Ruddlesden-Popper dibarium stannate, -1.5% biaxial strain in the (001) plane by rigid-ion Morse (force field) (remark: without LO-TO splitting) → highest phonon wavenumber at q = 0 (without LO–TO splitting) 736 1/cm
InTi in Pm-3m, on the lattice of HfIn by AM05 → density of states within about 0.2 eV of the Fermi energy 1.538 states/eV per atom, spin polarization near EF 16.93 %, maximum local spin moment 0.422 μ_B
CPb3 in Pm, -3.6% uniaxial strain along [100], other dimensions held by GGA-PBEsol → nearest-neighbor distance averaged over all atoms 2.470 Å, minimum first-shell distance around C 1.286 Å, d_max from C to its first coordination shell 2.281 Å
TaP (tantalum monophosphide) in I41md, -0.8% uniaxial strain along [100] by r²SCAN (remark: without LO-TO splitting) → highest phonon wavenumber at q = 0 (without LO–TO splitting) 411 1/cm; vs experiment: unstrained TaP (non-centrosymmetric body-centred tetragonal (NbAs type), I41md): highest zone-centre phonon 410.9 cm⁻¹ (single crystal, 300 K, polarized micro-Raman)
Cu2CaSrO4 in P4/mmm, -3% biaxial strain in the (110) plane by GGA-PBEsol → volume 11.7 Å³/atom
B4P2AsSb in Pmm2 by DFT-LDA → bulk modulus K 146 GPa
TiHfMn2O6 in R3 by PBE+U (remark: doubtful) → hole effective mass (harmonic mean over directions) 2.821 m₀
Zr3La4O12 in R-3, -1% biaxial strain in the (0001) plane by GGA-PBEsol → calculated lowest direct band-gap energy E_dir 4.041 eV
Ti2Na2Sb2O in I4/mmm, -2.4% biaxial strain in the (001) plane by GGA-PBE → strain component in the direction normal to (001) 2.778 %
Co2Mn in P-3m1 by GGA-PBEsol → density of states within about 0.2 eV of the Fermi energy 1.560 states/eV per atom, mean magnitude of the group velocity on the Fermi surface 2.830 10⁵ m/s
CuTi in C2/m by EAM (force field) (remark: doubtful: it relaxed to a cell whose proportions differ from the given one's by over 8%) → bulk modulus K 105 GPa
TiO2 (titania) in Pnma by GGA-PBEsol → volume 16.6 Å³/atom; vs experiment: TiO2 (P42/mnm): volume 10.39 Å³/atom (diffraction)
Mn4Bi3As in P-6m2 by revTPSS → net magnetization 1.76 μB per atom
Al3PAs2 in P3m1 by GGA-PBEsol → E_f -0.47 eV atom⁻¹
CoPt5GeSi5 in Pm by GGA-PBEsol → density of states within about 0.4 eV of the Fermi energy 0.175 states/eV per atom
W2MoGe3Si3 in I4mm, +1% biaxial strain in the (001) plane by PET-MAD-S 1.6 (machine-learned potential) → ΔE vs. the undeformed cell 3.715 meV/atom, average in-plane normal stress (+ tensile, − compressive) 4.141 GPa
Hg2AgAu in Pmm2, -1.5% biaxial strain in the (001) plane by r²SCAN (remark: doubtful: it includes the strain energy of another functional's geometry) → ΔE vs. the undeformed cell 5.924 meV/atom
InScSe2Te in R3m by PBE+D3(BJ) → lowest ω_opt(Γ) (< 0 if imaginary) 27.01 1/cm
ZrTiSi4 in Amm2 by revPBE → E_f -0.58 eV atom⁻¹
Mo3RuCo2Si3 in P3m1 by WC → density of states within about 0.2 eV of the Fermi energy 0.635 states/eV per atom
B2NP in Cmm2 by PET-OMAD-S+D3(BJ) (machine-learned potential) → volume 12.2 Å³/atom
SnSi4Ge5 in I-4, +0.8% uniaxial strain along [001] by r²SCAN → mean strain normal to the load axis -0.210 %
SnFe2PbO6 in P4/mmm by PET-OMat-S (machine-learned potential) → volume 12.0 Å³/atom
AlGaTe2, nanosheet, +0.8% biaxial strain in its plane by PBEsol+SOC (remark: doubtful) → EA 3.76 eV